Compound & Space group & Case & Functional & Remark & Result & experiment \\
\hline
Si$_2$CGe & P3m1, no. 156 & (11-20) in-plane biaxial strain of +1.6% & GFN1-xTB (tight binding) & - & atomic volume 16.9 A^3/atom & - \\
BaSrSnTiO6 & Pmmm & +1.5% uniaxial strain along [001] & DFT-PBEsol & - & atomic volume 13.1 A^3/atom & - \\
Sc$_5$BN$_6$ & P3m1, no. 156 & - & DFT (r2SCAN) & - & m$_e$* 0.35 m_0 & - \\
LaTi2BiO6 & R32 & - & SCAN & - & D(E) averaged from about 0.2 eV below to about 0.2 eV above E$_F$ 0.392 states/eV per atom & - \\
Ni3Cr & I4/mmm & - & PW91 & not the ground state & D(E) averaged from about 0.2 eV below to about 0.2 eV above E$_F$ 0.934 states/eV per atom; ⟨v$_F$⟩ 2.514 10⁵ m/s; DOS spin polarization near E$_F$ 36.90 %; maximum local spin moment 1.276 μB & - \\
MgZn$_2$O$_3$ & P3m1, no. 156 & (0001) in-plane biaxial strain of +0.75% & DFT-PBE & - & theoretical lowest direct bandgap 1.171 eV & MgZn2O3 (alloy, P63mc): band gap = 3.99 eV (film, optical transmission) \\
BiSbTe$_3$ & Cm, no. 8 & - & PBE+D3(BJ) & - & atomic volume 32.6 A^3/atom & - \\
ZnMn$_3$O$_7$ & R-3, no. 148 & (0001) in-plane biaxial strain of +1% & DFT-PBEsol & - & atomic volume 10.7 A^3/atom & - \\
LaYAu$_2$Bi$_4$ & P4mm, no. 99 & +2% [100] uniaxial strain & SCAN & - & D(E) averaged from about 0.2 eV below to about 0.2 eV above E$_F$ 0.405 states/eV per atom & - \\
HfC$_2$ & P6/mmm, no. 191 & - & MACE-MPA-0 (machine-learned potential) & - & atomic volume 9.2 A^3/atom & - \\
L12 Ni3Ge & Pm-3m & at 2 GPa & DFT-PBEsol & - & atomic volume 10.9 A^3/atom & - \\
Co3Ni2Si10 & C2/m & - & GFN1-xTB (tight binding) & - & atomic volume 14.0 A^3/atom & - \\
titanium & Im-3m, no. 229 & - & TPSS & - & D(E) averaged from about 0.2 eV below to about 0.2 eV above E$_F$ 2.154 states/eV per atom; ⟨v$_F$⟩ 3.093 10⁵ m/s; free-carrier plasma energy averaged over all directions 6.168 eV; product of resistivity and electron mean free path, averaged over directions 4.570 10⁻¹⁶ Ω m² & Ti (P63/mmc): plasma energy = 2.52 eV (Drude fit by eye to infrared optical constants) \\
GaVO$_2$Se$_2$ & P-6m2, no. 187 & - & DFT (LDA) & - & net spin moment 0.07 Bohr magnetons per atom & - \\
Mo6GaAs & Pm-3 & -2% biaxial strain in the (001) plane & DFT-PBE & - & energy difference ΔE with respect to the unstrained lattice 18.66 meV atom⁻¹; mean biaxial stress (tension positive) -10.02 GPa & - \\
Ti$_2$MoNbRu$_4$ & Pmmm, no. 47 & -3.6% biaxial strain parallel to (100), zero out-of-plane strain & WC & - & D(E) averaged from about 0.2 eV below to about 0.2 eV above E$_F$ 0.791 states/eV per atom & - \\
SnMgO$_2$ & P2$_1$/m, no. 11 & - & PBE+D3(BJ) & - & atomic volume 15.8 A^3/atom & - \\
Ga3AsP2O12 & C2 & +0.8% biaxial strain in the (100) plane & DFT (r2SCAN) & without LO-TO splitting & highest Γ-point phonon frequency 1184 cm-1 & - \\
Co3Ni2Cu & P-3m1 & - & SevenNet-l3i5 (machine-learned potential) & - & heat of formation -0.02 eV/atom & - \\
Pb$_5$Ge$_3$O$_8$ & Cm, no. 8 & (010) in-plane biaxial strain of -2% & HSE06@PBE & - & theoretical lowest direct bandgap 1.708 eV & - \\
Ag6Cu6Sn3Sb & Pmm2 & -4.5% biaxial strain in the (001) plane & DFT-PBEsol & - & cell length a 4.309 Å; b-axis length 5.522 Å; lattice parameter c 10.75 Å; ρ$_{calc}$ 9.779 g/cm³; average nearest-neighbor distance 2.687 Å; minimum first-shell distance around Ag 2.668 Å & - \\
HfSeTe & - & isolated sheet & WC & - & D(E) averaged from about 0.2 eV below to about 0.2 eV above E$_F$ 0.206 states/eV per atom & - \\
Pb$_2$SnS$_4$ & Ama2, no. 40 & - & DFT-PBE & doubtful & m$_e$* 0.80 m_0 & - \\
wurtzite cuprous iodide & - & - & DFT-PBE & - & compression modulus 39 GPa & CuI (F-43m): bulk modulus = 36.6 GPa (powder, high-pressure neutron diffraction) \\
Sr$_2$InVO$_6$ & Fm-3m, no. 225 & under +2.25% shear between [110] and [001] & PW91 & doubtful & m$_e$* 2.08 m_0 & - \\
ZnSc$_2$O$_4$ spinel & - & (001) in-plane biaxial strain of -2% & r2SCAN+D3(BJ) & - & atomic volume 11.5 A^3/atom & - \\
Cd$_2$HfPbO$_6$ & I4/m, no. 87 & - & mBJ & - & hole conductivity effective mass (directional harmonic mean) 3.172 m_0 & - \\
SnBi$_2$Te$_4$ & F222, no. 22 & - & GFN1-xTB (tight binding) & - & atomic volume 30.3 A^3/atom & - \\
YScAlN3 & P3m1 & - & GW (G0W0 from PBE) & - & theoretical lowest direct bandgap 2.368 eV & - \\
silicon(IV) oxide & I4/mmm, no. 139 & - & PBE+D3 & doubtful: it includes the strain energy of another functional's geometry & heat of formation -2.85 eV/atom & SiO2 (alpha, P3121): formation enthalpy = -910.94 kJ/mol (298 K) \\
B1 hafnium(III) nitride & - & -1.5% biaxial strain parallel to (001), zero out-of-plane strain & DFT-PBEsol & - & lowest q = 0 optical phonon frequency ν$_{opt}$ (minus sign if imaginary) 510.1 cm-1 & - \\
SnWO5 & I4mm & at 1.5 GPa & DFT-PBE & - & atomic volume 18.8 A^3/atom & - \\